Simulation summary

Calculations on KPbVO4 (Pnma) with r2SCAN yield a cell volume per atom of 16.1 Å^3/atom.
Calculations on MgCd4Te5 (I-4m2) with HSE06 yield a HSE06 hole complexity factor of 1.3, a hole mass m_h along the lowest-mass direction with the HSE06 hybrid functional of 0.59 m_0, a largest principal hole effective mass (HSE06) of 0.67 m_0, a minimum vertical separation between the two highest valence bands near the VBM (HSE06) of 0.02 eV, an assured N_v*K* for holes (HSE06) of 1.3 and an assured hole density-of-states effective mass (HSE06) of 0.73 m_0.
Calculations on KLiBi2S4 (R-3m) with r2SCAN+rVV10 yield a formation enthalpy of -0.90 eV per atom.
With r2SCAN, we obtain for Sr5Ag2 (C2/c) a largest atomic magnetic moment of 0.01 Bohr magnetons, a net magnetization of 0.01 T and a magnitude of the spin polarisation P at the Fermi energy of 2 %.
As measured, Si (Cmcm) has a band gap of 1.29 eV (powder, optical absorption edge). With r2SCAN, we obtain for open-framework Si (Si24) (Cmcm) a calculated energy band gap of 0.70 eV.
Calculations on ScVO3 (Ibca) with r2SCAN (remark: the magnetic order is undecided) yield a net spin moment of 0.40 Bohr magnetons per atom.
Calculations on the (100) surface of LaGeS3 (P21/c) with r2SCAN+rVV10 yield a semilocal ionisation potential IP = E_vac − E_V of 5.79 eV and a CBM depth below vacuum (semi-local functional) of 3.54 eV.
With r2SCAN, we obtain for a (123)-oriented surface of Rh5AgZn6 (Immm) a work function φ of 4.73 eV.
Calculations on NbSe4 (P4/mcc) with r2SCAN+rVV10 yield a mass density of 6.07 g/cc, an E_hull (compound itself excluded from the hull) of 28 meV atom⁻¹, an atomisation energy per atom of 4.13 eV per atom and a density of states at the Fermi energy of 0.22 per eV per atom.
Calculations on bismuth on the selenium site in ZnBe3Se4 (P-43m) with the study of a defect (r2SCAN, against HSE06's band edges) yield a formation energy of the defect with the Fermi level at mid-gap, under growth conditions that favour it of 2.23 eV.
With r2SCAN+rVV10, we obtain for Ho3GeSe2 (Immm) (non-spin-polarized) a formation enthalpy of -1.83 eV per atom.
Calculations on Ca3SnSe4 (P4/mmm) with HSE06 (remark: or more) yield a largest principal hole effective mass (HSE06) of 50 m_0.
Calculations on Cu8Mg4Ge4Te15Se (Cm) with HSEsol yield a calculated energy band gap of 0.98 eV.
Measurements on PtGa (P213) find a formation enthalpy of -114.6 kJ/mol (298 K, direct synthesis calorimetry). Calculations on PtGa (P63/mmc) with PBEsol yield a formation enthalpy of -0.64 eV per atom.
With r2SCAN+rVV10, we obtain for hexagonal MoP a net spin moment of 0.00 Bohr magnetons per atom.
With HSE06, we obtain for SrTi(AsO4)2 (C2/m) a cell volume per atom of 14.1 Å^3/atom.